1T-HfSe2 (P-3m1) by LDA => volume per atom 23.3 A^3/atom
theta-NTa, +2.4% strain applied along the [0001] axis by GGA-PBEsol (remark: without LO-TO splitting) => highest optical phonon frequency at Γ 516 cm-1
tetragonal Ge2SiSn (P-4m2) by GGA-PBE => VRH shear modulus G 38.28 GPa, VRH-averaged elastic modulus E 93.89 GPa, C11 111.0 GPa, C12 23.13 GPa, C13 37.32 GPa, C33 96.94 GPa
Re3B (Cmcm), at 9 GPa by AM05 => volume per atom 11.9 A^3/atom [measured: Re3B (Cmcm) at ambient pressure: volume 12.21 Å³/atom (diffraction)]
AsGa, uniaxially strained by -4.5% along [111], zero transverse strain by PET-OMAD-S (machine-learned potential) => total energy per atom referenced to zero strain 19.66 meV/atom, uniaxial normal stress (compression negative) -6.329 GPa
Ba2Sb (I4/mmm) by GGA-PBEsol => C33 69.01 GPa, C44 12.38 GPa, Poisson's ratio νH in the Hill approximation 0.243, longitudinal wave velocity of the polycrystalline aggregate 2.946 km/s, shear sound speed (polycrystalline) 1.718 km/s, Debye temperature derived from elastic moduli 164.6 K
GaAlSe3 (C2/m) by HSE06@PBE => theoretical min. direct gap 1.084 eV
demicheleite-(Cl) (BiClS), -3% strain applied along the [010] axis by CHGNet 0.3.0+D3(BJ) (machine-learned potential) (remark: doubtful: it relaxed to a cell whose proportions differ from the given one's by over 8%) => total energy per atom referenced to zero strain 1.476 meV/atom, uniaxial normal stress (compression negative) -0.726 GPa
rhombohedral LaO6RuSr2 (R-3) by MACE-MPA-0 (machine-learned potential) (remark: not the ground state) => VRH shear modulus G 35.24 GPa, VRH-averaged elastic modulus E 95.92 GPa, C11 197.9 GPa, C12 97.98 GPa, C13 73.98 GPa, C33 160.0 GPa
trigonal EuMn2Sb2 (P3m1), at 6 gigapascals by GGA-PBE => maximum site-projected spin moment 6.708 Bohr magnetons
SnSi4C5 (R3m) by r2SCAN+D3(BJ) => volume per atom 11.3 A^3/atom
tetragonal CrO6W (P4/mmm) by PET-OMat-S (machine-learned potential) => VRH shear modulus G 98.55 GPa, VRH-averaged elastic modulus E 239.9 GPa, C11 441.5 GPa, C12 15.34 GPa, C13 0.80 GPa, C33 361.8 GPa
tetragonal O6Pb2TiZr (P4/mmm) by GGA-PBEsol => enthalpy of formation -2.44 eV atom⁻¹
monoclinic GeIrPtSi (P21/m), -3% strain applied along the [010] axis by MACE-MPA-0 (machine-learned potential) => volume per atom 15.5 A^3/atom
monoclinic Ag4MnO6V (C2/c) by PBE+U => volume per atom 13.7 A^3/atom
monoclinic Si2VZr (P21/m) by PET-MAD-S 1.6 (machine-learned potential) (remark: without LO-TO splitting) => highest optical phonon frequency at Γ 449 cm-1
rhombohedral BiNaS2 (R-3m) by r²SCAN => volume per atom 23.9 A^3/atom
orthorhombic AuNiSe2 (Amm2) by SevenNet-0 (machine-learned potential) => minimum optical phonon frequency ω_min at the Γ point (imaginary modes negative) -78.58 cm-1
tetragonal CoNi6Pd (P4/mmm) by SevenNet-l3i5 (machine-learned potential) => enthalpy of formation 0.03 eV atom⁻¹
monoclinic GeN4SiZn2 (P21), (001) in-plane biaxial strain of +0.5% by LDA => a-axis lattice constant 5.333 angstrom, b 5.090 angstrom, c 6.249 angstrom, mass density 5.628 g/cm3, average distance from each atom to its closest neighbor 1.833 angstrom, shortest N–neighbor distance in the first coordination shell 1.746 angstrom
orthorhombic AuGe8Hg (C222) by r²SCAN (remark: doubtful: it includes the strain energy of another functional's geometry) => enthalpy of formation 0.37 eV atom⁻¹
FLi by HSE06@PBE => theoretical energy band gap 12.15 eV [measured: band gap 13.7 eV (single crystal, direct)]
α-Sn (Fd-3m), -1.5% uniaxial strain along [111] by GGA-PBEsol => volume per atom 34.4 A^3/atom [measured: unstrained Sn (Fd-3m): volume 34.19 Å³/atom (diffraction)]
trigonal Al2LuO6Y (P-3m1) by TPSS (remark: doubtful: it includes the strain energy of another functional's geometry) => enthalpy of formation -3.38 eV atom⁻¹